Q: What does DFT (PBEsol) give for L10 NiCo in P4/mmm, no. 123?
A: The unit-cell parameter a is 2.422 Å and the cell length c is 3.536 Å.

Q: What does DFT (PBEsol) give for the (110) facet of Mn$_5$V$_4$Nb in P4/mmm, no. 123 (8.1 Å film) (remark: doubtful)?
A: The magnetic moment per atom is 0.2 Bohr magnetons per atom.

Task: estimate the DFT (PBEsol) result for a neutral O interstitial in Ba4SrB3N6 in Im-3m (28-atom cell).
Answer: electronic DOS in a window of about ±0.4 eV centered on the Fermi energy 0.000 states/eV per atom

Task: estimate the MACE-MPA-0 (machine-learned potential) result for Y3Co2Sn3 in C2/m.
Answer: polycrystalline shear modulus in the Voigt-Reuss-Hill approximation 31.66 GPa, E$_{Hill}$ 82.93 GPa, Poisson's ratio ν$_H$ in the Hill approximation 0.310, longitudinal sound speed in the polycrystalline material 4.093 km s⁻¹, v$_t$ (polycrystal) 2.149 km s⁻¹ and Θ$_D$ (elastic) 253.7 K

Q: What does HSE06 hybrid DFT give for Fr$_2$As$_3$ in Fmmm, no. 69?
A: The calculated electronic band gap is 1.0 eV.

Task: estimate the DFT (PBEsol) result for VZr$_2$N$_2$ in C2/m, no. 12.
Answer: atomic volume 13 Å³/atom

Task: estimate the rVV10 result for a neutral selenium vacancy (3-fold site) in Sb$_3$Se$_4$ in R$\bar{3}$m, no. 166 (49-atom cell, Se-rich).
Answer: formation energy 1.1 eV

Q: What does HISS give for La2YNi2B2N3 in I4/mmm?
A: The electronic DOS in a window of about ±0.2 eV centered on the Fermi energy is 0.345 states/eV per atom.

Task: estimate the r2SCAN meta-GGA result for PdCu in R-3m.
Answer: electronic DOS in a window of about ±0.4 eV centered on the Fermi energy 0.509 states/eV per atom

Q: What does BLYP give for the (100) facet of AuLiS$_2$ in C2/m, no. 12 (13.4 Å film)?
A: The ionization energy is 5.7 eV.

Task: estimate the r2SCAN meta-GGA result for LiMnIrO6 in P312 (remark: doubtful).
Answer: unit-cell parameter a 4.974 Å, cell length c 4.461 Å, ρ 6.081 g/cm3, mean distance to the closest neighbouring atom 1.910 Å and smallest interatomic separation 1.873 Å

Task: estimate the HSE06 hybrid DFT result for Ag$_5$Au$_5$Ba$_2$ in Pmmm, no. 47.
Answer: electronic DOS in a window of about ±0.4 eV centered on the Fermi energy 0.350 states/eV per atom

Q: What does PET-MAD-S 1.6 (machine-learned potential) give for the (101) facet of In$_4$AgAu in P4/mmm, no. 123 (3.8 Å film)?
A: The surface energy γ is 0.6 J m-2.

Task: estimate the PET-OMat-S (machine-learned potential) result for a neutral magnesium-on-strontium antisite (next to 8 Mg, 5 Sr and 1 Y) in YMg$_4$Sr$_3$ in P4/mmm, no. 123 (32-atom cell, from the pure elements).
Answer: formation energy 0.3 eV

Q: What does DFT (PBEsol) give for ordered Zn$_{0.375}$Cd$_{0.625}$S in Cm, no. 8?
A: The formation energy from the elements is -0.7 eV/atom.

Task: estimate the DFT (PBEsol) result for the (11$\bar{2}$0) facet of AlNiCo$_2$ in R3m, no. 160 (6.4 Å film).
Answer: mean distance to the closest neighbouring atom 2.361 Å, slab thickness d between the centres of the outermost atoms 5.724 Å and smallest interatomic separation 2.289 Å

Q: What does DFT (PBEsol) give for PtPd$_3$Ti$_4$ in Fmm2, no. 42?
A: The electronic DOS in a window of about ±0.4 eV centered on the Fermi energy is 1.128 states/eV per atom and the E$_{mix}$ (ref. TiPt and TiPd, both Pmma) is -7.534 meV/atom.

When MgZn2O3 (alloy, P63mc) is measured, the band gap is 3.99 eV (film, optical transmission).
Task: estimate the HISS result for the (010) surface of MgZn2O3 in Cc (4.8 Å film).
Answer: calculated E$_g$ (direct) 4.253 eV

Q: What does HISS give for the (11$\bar{2}$0) facet of AuSrAs in P6$_3$/mmc, no. 194 (4.5 Å film)?
A: The electron affinity χ is 2.8 eV.

Q: What does HSE06 hybrid DFT give for Pt$_5$RhTa$_6$ in Immm, no. 71?
A: The electronic DOS in a window of about ±0.4 eV centered on the Fermi energy is 0.435 states/eV per atom.

Q: What does DFT (PBEsol) give for the (010) facet of Pt$_3$Co$_4$Rh in C2/m, no. 12 (5.3 Å film)?
A: The calculated electronic band gap is 0.0 eV.

Q: What does DFT (PBEsol) give for the (100) facet of CsO$_2$Cl in Cmcm, no. 63 (6.5 Å film)?
A: The surface energy γ is 0.2 J m-2.

Task: estimate the GW (G0W0@PBE) result for ordered GaP$_{0.5}$Sb$_{0.5}$ in Cm, no. 8.
Answer: calculated electronic band gap 1.0 eV

Q: What does rVV10 give for Bi$_2$NiF$_8$ in C2/m, no. 12 (remark: not the ground state)?
A: The polycrystalline shear modulus in the Voigt-Reuss-Hill approximation is 21.85 GPa, the E$_{Hill}$ is 58.24 GPa, the maximum local spin moment is 1.699 μ_B and the Poisson's ratio ν$_H$ in the Hill approximation is 0.333.

Q: What does r2SCAN meta-GGA give for gallium substituting for magnesium in layered hexagonal MoMgN$_2$ (1 in 8)?
A: The energy of substitution is 3.5 eV.

Q: What does DFT (PBEsol) give for Hf6InPb in P-6m2?
A: The atomic volume is 21 Å³/atom.

Task: estimate the HSE06 hybrid DFT result for a two-dimensional (2D) nanosheet of HfSnSe$_3$ in P2$_1$/m, no. 11 (1 layer).
Answer: electron affinity χ 4.6 eV

Task: estimate the PET-OMat-S (machine-learned potential) result for molybdenum substituting for chromium (site 2 of 2) in Cr$_3$C$_2$ in Cmcm, no. 63 (1 in 18).
Answer: energy of substitution 0.2 eV

Task: estimate the r2SCAN meta-GGA result for a neutral tellurium self-interstitial in ordered ZnSe$_{0.6}$Te$_{0.4}$ in R3m, no. 160 (40-atom cell).
Answer: maximum atomic displacement in the host lattice 1.358 Å

Q: What does DFT (PBEsol) give for the (010) surface of AgCuAu2Sn2 in Cmme (6.6 Å film) (remark: doubtful)?
A: The workfunction is 4.4 eV.

Task: estimate the HLE16 result for GaAlInN3 in Cc.
Answer: conduction-band effective mass 0.23 m_0

Q: What does HSEsol give for HoNaS$_2$ in R$\bar{3}$m, no. 166 (remark: not the ground state)?
A: The magnetic moment per atom is 1.0 Bohr magnetons per atom.